Calculated properties

formula & symmetry & measured & functional & atomic volume [A^3/atom] \\
\hline
MnSc2O4 & Fd-3m & - & HSE06 & 12.3 \\
Sn₆NiTm₂ & Cmmm & - & r2SCAN+rVV10 & 23.2 \\
Pt₃Nb₂ & Immm & - & r2SCAN & 16.1 \\
trirutile VTa₂O₆ & - & volume 11.05 Å³/atom (diffraction) & r2SCAN & 11.5 \\
V2InC & P63/mmc & - & r2SCAN & 13.2 \\
Ni₂SrGeAs & I4mm & - & r2SCAN & 17.7 \\
chalcopyrite CuBS₂ & - & - & r2SCAN & 14.1 \\
Mn₂NdGe₂ & I4/mmm & - & r2SCAN & 19.0 \\
Cd₄Te₂SeS & I4̄ & - & r2SCAN & 30.9 \\
Ca2BeN2 & C2/m & - & r2SCAN & 14.4 \\
RhLaGe₂ & Cmcm & - & r2SCAN+rVV10 & 20.5 \\
ZnMg₃O₄ & Pm3̄m & - & r2SCAN & 9.4 \\
ScIn3S6 & R3 & - & r2SCAN & 22.1 \\
YTeBr & Pmmn & - & r2SCAN+rVV10 & 34.6 \\
Pd₃Th & Pm3̄m & - & r2SCAN & 18.5 \\
Ti₆C₅ & C2/m & - & r2SCAN & 11.1 \\